Simulation summary

B19 TiAu in Pmma; DFT-HSE06; calculated E$_g$ 0.00 eV
infinite-layer CaCuO$_2$, +2% uniaxial deformation along [100], cell otherwise fixed; DFT-HSE06 (remark: without LO-TO splitting); highest Γ-point phonon frequency 589 cm⁻¹ [expt.: CaCuO2 (infinite-layer, P4/mmm): highest zone-centre phonon = 573 cm⁻¹ (film, 300 K, infrared reflectivity)]
Y$_6$BiO$_{12}$ in R-3, [0001] axis strained uniaxially by -2.4%; HISS; calculated E$_g$ 0.00 eV
LiRuF6 in P312, +3% biaxial strain in the (11-20) plane; PBEsol+SOC; largest on-site spin moment 2.044 Bohr magnetons; largest absolute orbital contribution to an atom's magnetic moment 0.040 Bohr magnetons
LaTiAu$_2$Zn in I-4m2; SevenNet-l3i5 (machine-learned potential); cell volume per atom 21.5 A^3/atom
Mg$_3$Zn$_5$Ge$_4$ in P-43m; PET-OMAD-S (machine-learned potential); frequency of the highest optical mode at Γ in the computed cell 264.0 cm⁻¹
Au3Ag2In in P-6m2; DFT-HSE06; enthalpy of formation 0.01 eV atom⁻¹
Sn$_6$STe$_5$ in C2/m; MACE-MPA-0 (machine-learned potential); bulk modulus B 39 GPa
Mg2Al2S3Te2 in P-3m1; DFT-r2SCAN; orientationally averaged effective hole mass (harmonic average) 0.372 m₀
BiSbSiO5 in Cm; DFT-PBEsol; average high-frequency dielectric constant 4.931; isotropically averaged refractive index n(λ → ∞) 2.220
MgZr2Al in P4/mmm; PET-OMAD-S (machine-learned potential) (remark: without LO-TO splitting); highest Γ-point phonon frequency 332 cm⁻¹
Au$_2$Ge$_2$BiSb in Pm, [001] axis strained uniaxially by +1%; DFT-HSE06 (remark: doubtful: it relaxed to a cell whose proportions differ from the given one's by over 8%); calculated E$_g$ 0.00 eV
Sc$_2$AlN$_3$ in I4/mmm, [001] axis strained uniaxially by +0.75%; SCAN; E$_{strain}$ 0.586 meV/atom; uniaxial stress (+ tensile, − compressive) 2.482 GPa
TiSSe in P-3m1; vdW-DF3-opt2; enthalpy of formation -1.35 eV atom⁻¹
calcium hexafluoroplumbate (CaPbF$_6$) in R-3; PBEsol+D3(BJ); calculated E$_g$ 2.78 eV
Se$_2$PtS$_6$ in C2/m; rVV10; enthalpy of formation -0.05 eV atom⁻¹
CsRb$_2$PF$_6$ in R3; revTPSS (remark: doubtful: it includes the strain energy of another functional's geometry); enthalpy of formation -2.45 eV atom⁻¹
Ti$_2$NbSb in Ama2; optB88-vdW; near-Fermi-level density of states (DOS, window half-width ≈ 0.2 eV) 1.483 states/eV per atom
HfV$_2$N in P4/nmm; r2SCAN+D3(BJ); cell volume per atom 12.6 A^3/atom
SrCuSn$_2$Si in I4mm; DFT-HSE06; cell volume per atom 23.2 A^3/atom
A15 Cr$_3$Ge; DFT-r2SCAN; cell volume per atom 11.7 A^3/atom
MgPb4Se5 in C2/m; DFT-PBEsol; m$_e$* 0.19 m₀
AlB$_7$N$_8$ in P3m1; PET-OMat-S (machine-learned potential); lattice thermal conductivity at room temperature, averaged over x, y and z 230.4 W m-1 K-1; phonon thermal conductivity perpendicular to the c-axis at room temperature 299.9 W m-1 K-1; c-axis lattice thermal conductivity at room temperature 91.65 W m-1 K-1; directionally averaged lattice thermal conductivity at room temperature without isotope scattering 302.1 W m-1 K-1
Bi7SbSe12 in Pm; r2SCAN+D3(BJ); orientationally averaged effective hole mass (harmonic average) 1.288 m₀; frequency of the highest optical mode at Γ in the computed cell 209.9 cm⁻¹; ΔH$_{mix}$ relative to Sb$_2$Se$_3$ (Pnma) and Bi$_2$Se$_3$ (Pnma) 0.609 meV/atom
Cs$_4$Na$_2$Li$_2$TeSe$_3$ in Fmm2; DFT-HSE06; maximum first-shell Se–neighbour separation r$_{max}$ 2.908 angstrom
La$_6$IrO$_{12}$ in R-3; LDA+SOC; net magnetization 0.13 μB/atom
Mg$_3$PtAl$_3$Si$_2$ in P-62m; DFT-r2SCAN; mass density 4.359 g/cm³; mean nearest-neighbour (NN) spacing 2.614 angstrom; unit-cell edge length a 6.669 angstrom; unit-cell parameter c 4.006 angstrom; ⟨d⟩ from the Pt site to its 9 NNs 2.629 angstrom
famatinite-type Cu$_3$SbSe$_4$; r2SCAN+SOC; near-Fermi-level density of states (DOS, window half-width ≈ 0.2 eV) 0.255 states/eV per atom
Au2CaSiTe4 in I-42m; LDA+U (remark: doubtful: the gap is so narrow that the bands may be inverted); orientationally averaged effective hole mass (harmonic average) 0.272 m₀
LiHg$_2$TlTe$_2$Se$_2$ in C2; MACE-MPA-0 (machine-learned potential) (remark: without LO-TO splitting); highest Γ-point phonon frequency 294 cm⁻¹
Hf$_2$Ge in I4/mcm; HISS; calculated E$_g$ 0.00 eV [expt.: band gap = 0 eV (metallic, no gap)]
scandia (Sc$_2$O$_3$) in R-3; DFT-HSE06; calculated E$_g$ (direct) 5.960 eV [expt.: Sc2O3 (Ia-3): band gap = 6.0 eV (approximate)]